Calculated properties

Crystal & Space group & System & Theory & Remark & Result & observed \\
\hline
BaCa2Mg2In2 & R-3m, no. 166 & Pb substitutional on In (Pb_In), 1/8 substitution & r2SCAN+SOC & - & energy of substitution -0.56 eV & - \\
Tl3In2I5 & C2/m, no. 12 & (100) surface, d_slab = 14.0 Å & LDA & doubtful: it includes the strain energy of another functional's geometry & surface energy 0.18 J m⁻² & - \\
AgZnPO4 & I-4 & - & r2SCAN+rVV10 & - & V/N 14.0 Å³ per atom & AgZnPO4 (P21/c): volume 14.08 Å³/atom (296 K, diffraction) \\
Ca2Mg10AlGa3 & C2, no. 5 & - & PET-OMat-S (machine-learned potential) & - & V/N 23.4 Å³ per atom & - \\
Gd2AgZn & P4/mmm, no. 123 & (110) surface, d_slab = 10.1 Å & SOGGA & - & electronic DOS in a window of about ±0.2 eV centered on the Fermi energy 1.255 states/eV per atom; spin polarisation of the electronic states near the Fermi level -5.51 %; largest local magnetic moment (spin contribution) 6.879 μB & - \\
orthorhombic LaInO3 & Pnma & Ga substituting for In, 12.5% Ga & HSE06 & - & lattice parameter along the a axis 5.900 Å; cell parameter along the b axis 8.186 Å; c-axis lattice parameter 5.691 Å; average distance from the impurity site to the 6 nearest atoms 2.038 Å; relative change in volume per atom -1.797 % & - \\
VCrFe2 & F-43m, no. 216 & - & SOGGA & - & electronic DOS in a window of about ±0.2 eV centered on the Fermi energy 1.178 states/eV per atom; spin polarisation of the electronic states near the Fermi level 43.63 %; largest local magnetic moment (spin contribution) 1.820 μB & - \\
WB & C2/c & Cd substituting for W, 1 in 14 & r2SCAN+rVV10+SOC & - & electronic DOS in a window of about ±0.4 eV centered on the Fermi energy 0.351 states/eV per atom & - \\
Y2SnTe4 & P-1, no. 2 & Pb substitutional on Sn (Pb_Sn), 1/5 substitution & HSE06 & - & energy of substitution -0.48 eV & - \\
BeCu2SiTe4 & I-42m, no. 121 & Zn substitutional on Cu (Zn_Cu), 1/8 substitution & HSE06 & - & theoretical largest E_g near the Fermi energy 0.612 eV; theoretical HOMO-LUMO gap 0.000 eV & - \\
CaAgGa4 & C2/m, no. 12 & (001) surface, d_slab = 15.5 Å & HSE06 & - & electronic DOS in a window of about ±0.2 eV centered on the Fermi energy 0.338 states/eV per atom & - \\
Ti4AuC2As & P-6m2, no. 187 & - & PBEsol & without LO-TO splitting & highest optical phonon frequency at Γ 622 cm-1 & - \\
Ir2Pt & P-3m1, no. 164 & (0001) surface, d_slab = 6.7 Å & PBEsol & - & electron work function 5.59 eV & - \\
BiAsSe3 & - & neutral Se monovacancy (V_Se) (next to 3 Bi) in a sheet, 45-atom simulation cell & HSE06 & - & theoretical largest E_g near the Fermi energy 0.857 eV; theoretical HOMO-LUMO gap 0.857 eV & - \\
TaVPd10 & C2/m, no. 12 & - & PBEsol+DMFT & - & maximum PM-phase persistent d-shell moment 1.691 μB; maximum equal-time d-shell moment 2.413 μB; quasiparticle mass renormalisation 2.125 & - \\
PdBiSe & P213 & (001) surface, 12.8 Å film & PBEsol & - & electronic DOS in a window of about ±0.2 eV centered on the Fermi energy 0.421 states/eV per atom & - \\